Calculated properties

LaIrPdGe2 (space group I-4m2) / r2SCAN / volume 19.1 Å³/atom
NiPtP (space group Pmn21) / r2SCAN / volume 13.5 Å³/atom
Li3Mg2OsO6 (space group C2/m) / r2SCAN / volume 9.2 Å³/atom
monoclinic Na₇Al₂Sb₅ (space group #11) / r2SCAN+rVV10 / volume 26.6 Å³/atom
hexagonal MgTi₅ (space group #187) / r2SCAN / volume 18.0 Å³/atom
K3Ta2AsSe11 (space group Cc) / r2SCAN+rVV10 / volume 27.6 Å³/atom [measured: volume 27.78 Å³/atom (diffraction)]
hexagonal FrNiI₃ (space group #194) / r2SCAN+U+rVV10 / volume 37.8 Å³/atom
Sr3SbCl3 (space group Pm-3m) / r2SCAN+rVV10 / volume 34.9 Å³/atom
orthorhombic PtAg₈Au₂ (space group #71) / r2SCAN / volume 17.9 Å³/atom
tetragonal LaAgZnAl₂ (space group #119) / r2SCAN / volume 20.9 Å³/atom
ScAgZn11 (space group C2/m) / r2SCAN / volume 15.1 Å³/atom
tetragonal Tb₂BiO₂ (space group #139) / r2SCAN / volume 20.4 Å³/atom
V4Zn (space group I4/mmm) / r2SCAN / volume 13.7 Å³/atom
monoclinic RbLiMgO₂ (space group #12) / r2SCAN / volume 13.9 Å³/atom
SrCuGa3 (space group I4mm) / r2SCAN / volume 19.6 Å³/atom
monoclinic Li₃InH₆ (space group #14) / r2SCAN / volume 9.5 Å³/atom